DFT results

Calculations on EuGeLi2S4 (I-42m) (on the r2SCAN structure) with CAM-B3LYP yield a calculated E_g^dir of 5.31 eV.
With r2SCAN0, we obtain for stannite copper cadmium tin selenide (I-42m) a calculated E_g^dir of 1.58 eV. Measurements on it find a band gap of 0.96 eV.
Calculations on Y3Ga5O12 garnet with HSE06+D3 yield a calculated E_g^dir of 5.52 eV. Experimentally, Y3Ga5O12 (Ia-3d) has a band gap of 6.6 eV (garnet, 298 K).
Calculations on cubic cobalt(II,III) oxide with BEEF-vdW yield a calculated E_g^dir of 0.50 eV.
Calculations on Li2SO4·H2O (P21) (on the r2SCAN structure) with LC-ωPBE yield a calculated E_g^dir of 13.45 eV.
Calculations on SiB6 (Pm-3m) with B3LYP yield a calculated E_g^dir of 1.77 eV. Experiment gives SiB6 (Pnnm) a band gap of 0.5 eV (approximate).
Calculations on Cs4Ge(P2Se6)2 (Pca21) (on the r2SCAN+rVV10 structure) with r2SCANh yield a calculated E_g^dir of 2.12 eV.
Calculations on thallium(I) telluride (Tl2Te) (C2/c) with r2SCANh yield a calculated E_g^dir of 1.24 eV.
With an optimally tuned hybrid with spin-orbit coupling, we obtain for OS6Sn2Sr2Zn (P-421m) (on the r2SCAN structure) a calculated E_g^dir of 3.94 eV. In the lab, it shows a band gap of 3.52 eV.
Calculations on CuNb3O8 (P21/c) with HSEsol yield a calculated E_g^dir of 2.05 eV. As measured, CuNb3O8 (P21/c) has a smallest direct gap of 1.45 eV (powder, optical absorption edge).
Calculations on spinel FeCr2S4 (Fd-3m) with LAK yield a calculated E_g^dir of 0.63 eV.
Calculations on Li2O6TeW (P21/c) with revPBE+D3 yield a calculated E_g^dir of 3.49 eV.